Computed values

When sodium calcium vanadium oxide (Na2CaV2O7) in I4/mmm, #139 is calculated with PBE+U, the volume is 11.9 A^3/atom.
When hafnium zirconium oxide (Hf3ZrO8) in P-4m2, #115 (biaxially strained by +1.5% in the (100) plane) is calculated with PET-OMat-S (machine-learned potential), the volume is 11.5 A^3/atom.
When LiIrAu in Imma (-3.6% uniaxial strain along [100]) is calculated with PET-OMat-S (machine-learned potential), the volume is 17.6 A^3/atom.
When Zn2SSe in R3m, #160 (at p = 3 GPa) is calculated with GGA-PBEsol, the volume is 19.9 A^3/atom.
We ran PET-OMat-S (machine-learned potential) on titanium vanadium oxide (TiVO4) in P-421m, #113 (uniaxial strain ε = +1% along [110]) and found that its volume is 10.6 A^3/atom.
When Se2MoO9 in P-3m1, #164 is calculated with BLYP, the volume is 14.7 A^3/atom.
We ran PBE+D3(BJ) on sodium indium bromide (NaInBr4) in P3m1, #156 and found that its volume is 27.6 A^3/atom. Experiment gives NaInBr4 (P212121) a volume of 32.80 Å³/atom (diffraction).
When sodium calcium phosphide (NaCaP) in P-62m, #189 is calculated with r2SCAN meta-GGA, the volume is 22.6 A^3/atom.
When 6H-silicon carbide (P63mc (form 2) before relaxation) is calculated with PET-OMAD-S (machine-learned potential), the volume is 10.3 A^3/atom. As measured, it has a volume of 10.36 Å³/atom (6-layer polytype, diffraction).
When sodium chromium iron oxide (Na4Cr3Fe3O12) in F222, #22 is calculated with PBE+U, the volume is 11.0 A^3/atom.
We ran GGA-PBE on ruthenium cobalt nickel silicide (RuCoNi2Si8) in P4mm, #99 (biaxially strained by -0.5% in the (001) plane) and found that its volume is 13.6 A^3/atom.
When iron cobalt germanide (FeCoGe2) in P21, #4 is calculated with GGA-PBEsol, the volume is 12.1 A^3/atom.